With B3LYP+SOC, we obtain for ZnGa2SiP4 (I-42m, no. 121) a volume of 20.5 Å³/atom. Calculations on fluorite-type AuIn2 with GGA-PBEsol yield a volume of 23.3 Å³/atom. In the lab, it shows a volume of 22.91 Å³/atom (diffraction). With MS-B86bl, we obtain for MoFe3Si2 (P4/mmm, no. 123) (+1.6% uniaxial strain along [001]) a volume of 11.1 Å³/atom. Calculations on ZrSSe (P21/m, no. 11) (-1.5% biaxial strain in the (100) plane) with rVV10 yield a volume of 24.2 Å³/atom. With optPBE-vdW, we obtain for ringwoodite (Mg2SiO4) (-3.6% biaxial strain in the (001) plane) a volume of 9.2 Å³/atom. When unstrained Mg2SiO4 (Fd-3m) is measured, the volume is 9.36 Å³/atom (diffraction). With GGA-PBEsol, we obtain for MgZn3O4 (Cmcm, no. 63) a volume of 12.3 Å³/atom. With DFT-LDA, we obtain for LaCoP (I41md, no. 109) (-0.8% biaxial strain in the (001) plane) a volume of 17.8 Å³/atom. Calculations on Ag3Ga2 (P-3m1) with MS-B86bl yield a volume of 18.1 Å³/atom.